Computed values

- PbSn3O8 (space group Cmmm), neutral Sn vacancy (site 1 of 2), 24-atom cell, from the pure elements: SevenNet-l3i5 (machine-learned potential) formation enthalpy 11.4 eV
- CdTe: bond-order (force field) shear modulus (VRH average) 15.76 GPa, Hill Young's modulus EH 41.39 GPa, second-order elastic constant C11 51.97 GPa, second-order elastic constant C12 29.48 GPa, second-order elastic constant C44 19.75 GPa, VRH Poisson's ratio 0.313; vs measured: shear modulus = 14.2 GPa, Young's modulus = 37 GPa (zincblende), C11 = 53.8 GPa (zinc blende, 298 K), C12 = 36.81 GPa (zincblende, 298 K), C44 = 20.2 GPa (at room temperature, on a single crystal), Poisson's ratio = 0.41 (zincblende)
- Zn₃SeTe₂ (space group Cmc2₁), neutral vacancy on the Zn sublattice (V_Zn) (site 1 of 3), 24-atom cell: PBE (remark: doubtful) net spin magnetisation per cell 0.357 Bohr magnetons, maximum local spin moment 0.065 Bohr magnetons
- Au (111) surface, 11.8 Å film: revPBE+D3(BJ) N(E) within ~0.2 eV of EF 0.299 states/eV per atom
- Cu, (111)-oriented film, about 10 Å thick, with Pd for the outermost Cu: revPBE calculated energy band gap 0.0 eV
- ScTi₃N₄ (space group Cmmm), C replacing N (C_N) (next to 1 Sc and 5 Ti), 6.25% C: PBEsol cell parameter a 6.050 Å, length of lattice vector b 8.538 Å, cell length c 3.017 Å, doped-site bond distance d_avg, averaged over the 6 nearest neighbours 2.123 Å, atomic volume change ΔΩ/Ω0 0.437 %
- C15b MgCu₄Sn, neutral N interstitial (Nᵢ), 24-atom cell, from the pure elements: PET-OMat-S (machine-learned potential) formation enthalpy 2.0 eV
- kesterite-type Cu₂ZnSnS₄, Pb replacing Cu (Pb_Cu) (site 2 of 2), 1 in 8: PBE+D3(BJ) (remark: doubtful: it includes the strain energy of another functional's geometry) substitution energy 1.5 eV
- ordered Mg₀.₂Zn₀.₈S (112̄0) surface (space group R3m), 5.7 Å film: LDA avg. NN distance rNN 2.259 Å, film thickness (nucleus to nucleus) 4.206 Å, minimum distance between any two atoms 2.220 Å
- open-framework Si (Si24) (space group Cmcm), (001) surface, 6.4 Å film, hydrogen-capped: PBE0@PBE calculated minimum direct band gap 2.023 eV; vs measured: bulk Si (Cmcm): smallest direct gap = 1.51 eV (single crystal, optical absorption)
- ordered Si₁.₅Ge₀.₅C (110) surface (space group C222₁), 9.1 Å film: PBEsol calculated minimum direct band gap 0.691 eV
- 4Ha-NbSe₂, 2D sheet, 4 layers: LDA N(E) within ~0.2 eV of EF 0.932 states/eV per atom
- B4N3As (space group Pmm2), Ge substituting for B (next to 4 N), 6.25% Ge: LDA (remark: doubtful) N(E) within ~0.4 eV of EF 0.065 states/eV per atom
- L10 NiCu (space group P4/mmm): LDA ⟨vF⟩ 2.849 10⁵ m/s
- GaAl2N3 (space group P3m1), neutral Al-on-Ga antisite, under +2% of biaxial strain in the (0001) plane ({111} on the underlying cubic axes), 24-atom cell: PBE mean radial shift ⟨Δr⟩ of the defect's first neighbours (negative if inward) -0.052 Å, maximum host-atom displacement 0.057 Å
- rutile SnO₂ (space group P4₂/mnm): SevenNet-l3i5 (machine-learned potential) atomic volume 13 Å3/atom; vs measured: volume = 11.91 Å³/atom (diffraction)
- ordered Mg₀.₅Cd₀.₅Al₀.₅Ga₁.₅O₄ (space group R3m): PBEsol formation energy per atom -2.2 eV per atom
- ZnCl₂ (space group I4̄2d): PBE0@PBE calculated largest energy gap near the Fermi level 6.427 eV, calculated HOMO-LUMO energy gap ΔEHL 6.427 eV
- ordered Si₀.₅Ge₀.₅ (space group Cm), Bi replacing Ge (Bi_Ge) (site 5 of 5), 1 in 15: PBEsol cell parameter a 6.889 Å, length of lattice vector b 3.964 Å, cell length c 16.25 Å, doped-site bond distance d_avg, averaged over the 4 nearest neighbours 2.661 Å, atomic volume change ΔΩ/Ω0 2.399 %
- rutile (TiO₂): PBE0 calculated largest energy gap near the Fermi level 4.083 eV, calculated HOMO-LUMO energy gap ΔEHL 4.083 eV; vs measured: band gap = 3.0 eV (rutile, bulk)
- Hf₂V₂CN₃ (space group C2/m): PBEsol lowest zone-centre optic mode frequency (negative when imaginary) 141.9 cm-1
- β-Si₃N₄ (0001) surface, 5.8 Å film: PBE+D3(BJ) IP 6.0 eV
- Zr₂Ga (101) surface (space group I4/mcm), 6.3 Å film: PBEsol avg. NN distance rNN 2.750 Å, film thickness (nucleus to nucleus) 4.532 Å, minimum distance between any two atoms 2.687 Å
- ordered Sn₀.₅Si₀.₅O₂ (space group P4̄2₁m): r²SCAN cell parameter a 4.466 Å, cell length c 5.927 Å
- 2H-MoSe₂, Nb replacing Mo (Nb_Mo), under +3% of biaxial strain in the (0001) plane, 25% Nb: LDA (remark: doubtful) net spin magnetisation per cell 0.000 Bohr magnetons, maximum local spin moment 0.000 Bohr magnetons
- IrPd₂NiGe₂ (100) surface (space group P4/nmm), 7.4 Å film: PBE N(E) within ~0.2 eV of EF 0.519 states/eV per atom
- YZnGaO4 (space group R3m), Al substituting for Zn, 1 in 4: PBEsol substitution energy -2.3 eV
- ordered Cd₀.₅Zn₀.₅Se (112̄0) surface (space group P3m1), 12.4 Å film: r²SCAN+D3(BJ)-ATM (remark: doubtful: it includes the strain energy of another functional's geometry) surface energy per unit area 0.4 J m-2
- ordered AcOBr₀.₅Cl₀.₅ (space group P4mm), Se replacing Cl (Se_Cl), 1 in 4: r²SCAN+D3(BJ)-ATM (remark: doubtful: it includes the strain energy of another functional's geometry) substitution energy 3.2 eV
- GaTe, 2D sheet: PBEsol IP 5.3 eV
- B2 RuAl (space group Pm-3m), (110) surface, 6.3 Å film: PET-OMat-S (machine-learned potential) surface energy per unit area 2.1 J m-2
- monoclinic HfO₂ (001) surface (space group P2₁/c), 13.2 Å film: r²SCAN calculated energy band gap 4.3 eV; vs measured: bulk HfO2 (monoclinic, P21/c): band gap = 5.8 eV